* Hf2 Mo1 Se3 Te3 (P3m1): r²SCAN+rVV10 density of states within about 0.2 eV of the Fermi level 0.284 states/eV per atom
* Co2 Ni3 Pt2 (C2/m): EAM (force field) shear modulus (Hill average) 59.89 GPa, Young's modulus (Hill average) 163.6 GPa, Poisson's ratio (Hill average) 0.366, longitudinal speed of sound in a polycrystal 4.526 km/s, transverse speed of sound in a polycrystal 2.083 km/s, elastic Debye temperature 307.3 K
* Cl2 Hg1 (Pnma), +1.5% equibiaxial strain in (100): RS-DDH calculated smallest direct gap 5.481 eV [experiment: unstrained Cl2 Hg1 (Pnma): band gap 4.4 eV]
* MnCo5Sb (P4/mmm): DFT (PBEsol) calculated band gap 0.00 eV
* Zr3TiC2Sn2 (P3m1): PET-OMAD-S (machine-learned potential) elastic constant C44 83.04 GPa, Poisson's ratio (Hill average) 0.241, longitudinal speed of sound in a polycrystal 5.638 km/s, transverse speed of sound in a polycrystal 3.293 km/s, elastic Debye temperature 424.4 K
* Ge1 Mg1 O3 (P2₁/m), pressure: 1 GPa: r²SCAN+D3(BJ) hole mass (harmonic mean over directions) 3.780 m_e
* C8 Si5 W3 (P3m1): hybrid DFT (HSE06) (remark: doubtful: it includes the strain energy of another functional's geometry) formation energy 0.22 eV per atom
* Ag4 Ca3 In2 (C2/m), -1.2% uniaxial strain parallel to [100]: DFT (PBEsol) volume 23.6 Å³ per atom
* O1 Zn1 (P3m1), +3.6% equibiaxial strain in (0001): DFT-LDA hole mass (harmonic mean over directions) 0.377 m_e [experiment: unstrained O1 Zn1 (wurtzite, P63mc): hole mass 0.6 m_e (298 K)]
* ZrSi2 (Cmcm): PET-MAD-S 1.6 (machine-learned potential) volume 16.7 Å³ per atom [experiment: volume 16.79 Å³/atom (diffraction)]
* Fe1 Mn1 Ni1 Pt1 (Pmmm): MS2 (remark: doubtful: it includes the strain energy of another functional's geometry) formation energy -0.25 eV per atom
* Pt1 Se3 Sn1 (C2/m): r²SCAN+rVV10 shortest distance from Se to its first shell of neighbours 2.459 Å, longest distance from Se to its first shell of neighbours 2.585 Å
* Al2Se5 (C2/m), at 1.5 GPa: r²SCAN+D3(BJ) hole mass (harmonic mean over directions) 0.774 m_e
* Mg2Au2Ga (Fdd2): DFT (r2SCAN) volume 18.5 Å³ per atom
* Ga1 Ni3 (I4/mmm): DFT-LDA density of states within about 0.2 eV of the Fermi level 1.258 states/eV per atom, mean Fermi velocity 1.904 10⁵ m/s
* Hf2PtNiGe2 (R3m), on the lattice of Ti2PtNiGe2: DFT (PBEsol) hole mass (harmonic mean over directions) 0.612 m_e, shear modulus (Hill average) 90.50 GPa, Young's modulus (Hill average) 241.3 GPa, elastic constant C11 359.9 GPa, elastic constant C12 186.3 GPa